Simulation summary

With hybrid DFT (HSE06), we obtain for Cu3NiAl8 in Pm-3m an E_form of -0.3 eV/atom.
With HSE03, we obtain for CoCu₂Ni in C2/m an average DOS within approximately ±0.4 eV of the Fermi level of 0.267 states/eV per atom, a degree of spin polarisation around E_F of -15.94 % and a maximum site-projected spin moment of 2.134 Bohr magnetons.
With DFT (r2SCAN), we obtain for CuHfSc in I4mm a cell volume per atom of 19 Å³ per atom.
With PET-OMAD-S (machine-learned potential), we obtain for MgMoO₄ in Cmcm a Hill-averaged shear modulus G_H of 39.71 GPa, a Young's modulus (Voigt–Reuss–Hill average) of 97.06 GPa, a Poisson's ratio (Voigt–Reuss–Hill average) of 0.222, a polycrystalline longitudinal sound velocity of 5.348 km s⁻¹, a polycrystalline shear wave velocity of 3.196 km s⁻¹ and an elastic Debye temperature θ_D of 446.5 K.
With SOGGA, we obtain for AlC₂GaTa₄ in P6̄m2 an average DOS within approximately ±0.2 eV of the Fermi level of 0.345 states/eV per atom.
Calculations on GaGeSrZn₂ in Imm2 with PET-MAD-S 1.6 (machine-learned potential) yield an E_form of -0.4 eV/atom.
With AK13, we obtain for Al₆As₃N₂P in P3m1 (remark: doubtful: the gap is so narrow that the bands may be inverted) a harmonic average of the effective mass of holes over crystal directions of 0.420 mₑ.
In experiments on unstrained PbSe (Fm-3m), the band gap is 0.27 eV (approximate). With LDA+SOC, we obtain for rock-salt PbSe (+1% equibiaxial strain in (110)) a theoretical E_g of 0.0 eV.
With DFT (r2SCAN), we obtain for Br₆GaRh in C2 (remark: doubtful: it includes the strain energy of another functional's geometry) an E_form of -0.9 eV/atom.
Calculations on Ag₂S₃Te in Cc with DFT-PBEsol yield a lowest ω_opt(Γ) (< 0 if imaginary) of 35.93 cm^-1.
As measured, Cu2S3Sn (Cc) has a volume of 20.11 Å³/atom (diffraction). With PET-MAD-S 1.6 (machine-learned potential), we obtain for mohite (Cu₂S₃Sn) a cell volume per atom of 20 Å³ per atom.
With SCAN, we obtain for BePb₃S₂Te₂ in R3m a theoretical E_g of 0.6 eV.